DFT results

zinc-blende ZnS (F-43m), (110) surface plane, 7.6 Å slab / HSE06 / conduction band minimum below the vacuum level 3.05 eV [measured: electron affinity 3.8 eV ((110) face, photoemission ionisation energy minus band gap)]
HfSiO4 (Cmmm), (010) surface plane, 9.8 Å slab / PBEsol / conduction band minimum below the vacuum level 5.83 eV
Al3PAs2 (P3m1) / PBE / formation energy per atom -0.53 eV atom⁻¹
Al5SbP3As (P1) / PBE / mass per unit volume 3.068 g cm⁻³ / ⟨d_NN⟩ 2.426 Å / lattice parameter a 5.691 Å / length of lattice vector b 6.957 Å / c-axis lattice parameter 6.967 Å / mean bond length at the P site for 4-fold coordination 2.401 Å
Sn3CuAu2 (P-31m) / PBE / DOS within ~0.4 eV of E_F 0.375 states/eV per atom
Hf2ZrSe3S3, sheet / PBEsol / E_vac − E_VBM 5.86 eV
AlIn2Sb3 (P3m1) / HSE06@PBE / calculated minimum direct band gap 0.869 eV
GeSi2 (Cm) / LDA / calculated maximum bandgap in the neighbourhood of the Fermi energy 0.407 eV / calculated energy gap between occupied and unoccupied states 0.407 eV
ordered HgS0.5Se0.5 (P3m1), (11-20) surface plane, 4.3 Å slab / PW91 / E_vac − E_VBM 5.47 eV
AgAu4 (Immm), (001) surface plane, 7.4 Å slab / PBE / DOS within ~0.2 eV of E_F 0.291 states/eV per atom
WMoS2Se2 (Pm), sheet, 1 layer / LDA (remark: doubtful: it includes the strain energy of another functional's geometry) / formation energy per atom -0.82 eV atom⁻¹
Hf2TiCN2 (P3m1), neutral Hf vacancy (next to 6 N), 24-atom cell, from the pure elements / PBEsol / E_f 3.67 eV
PbSeO3 (P2_1/m), 2D slab, N = 3 layers / HSE06@PBE / E_vac − E_VBM 6.71 eV
InP, (110) surface plane, 10.4 Å slab / PBE (remark: doubtful: it includes the strain energy of another functional's geometry) / E_surf 0.59 J m⁻² [measured: surface energy 0.86 J/m² ((110) face, fracture surface energy)]
Si, (111) surface plane, 15.8 Å layer with hydrogen surface passivation / PBE / conduction band minimum below the vacuum level 3.83 eV
ordered Hf0.5Zr0.5Si (P2_1/c), (010) surface plane, 13.8 Å slab / PBEsol / E_surf 2.65 J m⁻²